DFT results

PBE predicts that tetragonal ordered Zr0.5Ti0.5N in P4/mmm has a density of states within about 0.2 eV of the Fermi level of 0.424 states/eV per atom and a mean Fermi velocity of 7.225 10⁵ m/s. WC gives hexagonal LaPt3Ga2 in P6/mmm ((0001) plane strained biaxially by +3%, remaining dimensions unchanged) a density of states within about 0.2 eV of the Fermi level of 0.391 states/eV per atom, an energy relative to the unstrained cell of 32.39 meV/atom and a mean in-plane stress, positive in tension of 8.938 GPa. PBEsol gives rhombohedral Bi2RuAlO6 in R3 (same cell size and shape as Bi2RuFeO6) a density of states within about 0.2 eV of the Fermi level of 0.463 states/eV per atom, a spin polarisation near the Fermi level of -92.28 % and a largest spin moment on one atom of 0.730 μB. PBE predicts that orthorhombic SnAl2 in Pnnm has a density of states within about 0.2 eV of the Fermi level of 0.479 states/eV per atom. r²SCAN+rVV10 gives ReB2-type WB2 a density of states within about 0.2 eV of the Fermi level of 0.114 states/eV per atom. PBEsol gives orthorhombic PtNiGeSi in Pmn2_1 (under uniaxial strain of -1.5% in the [010] direction) a density of states within about 0.2 eV of the Fermi level of 0.292 states/eV per atom, an energy relative to the unstrained cell of 1.079 meV/atom and a uniaxial stress, positive in tension of -1.667 GPa. r2SCAN predicts that hexagonal Hf3Ir in P6_3/mmc (under an applied pressure of 5 GPa) has a density of states within about 0.2 eV of the Fermi level of 0.975 states/eV per atom. r2SCAN gives face-centered cubic Co a density of states within about 0.2 eV of the Fermi level of 0.645 states/eV per atom, a mean Fermi velocity of 5.376 10⁵ m/s, a spin polarisation near the Fermi level of -60.99 %, a shear modulus (Hill average) of 108.0 GPa, a Young's modulus (Hill average) of 277.7 GPa and an elastic constant C11 of 287.7 GPa. In the lab, it shows a Young's modulus of 199.7 GPa (β (fcc), 298 K) and a C11 of 225 GPa (298 K). In the lab, Co (P63/mmc) shows a shear modulus of 76.532 GPa. PBEsol gives CoCu in Pmmn a density of states within about 0.2 eV of the Fermi level of 0.875 states/eV per atom, a spin polarisation near the Fermi level of -59.57 %, a shear modulus (Hill average) of 79.50 GPa, a Young's modulus (Hill average) of 209.7 GPa, a largest spin moment on one atom of 1.476 μB and a Drude plasma energy (mean over directions) of 5.937 eV. LDA gives NbZrO4 in P-4m2 a density of states within about 0.2 eV of the Fermi level of 0.632 states/eV per atom. r²SCAN+rVV10 gives hexagonal BiNbTe4 in P-6m2 a density of states within about 0.2 eV of the Fermi level of 0.835 states/eV per atom. PBEsol predicts that orthorhombic LuRhCo in Imma ((001)-plane biaxial strain: -3%) has a density of states within about 0.2 eV of the Fermi level of 0.989 states/eV per atom, a spin polarisation near the Fermi level of -17.63 %, a largest spin moment on one atom of 0.698 μB, an energy relative to the unstrained cell of 21.14 meV/atom and a mean in-plane stress, positive in tension of -7.701 GPa.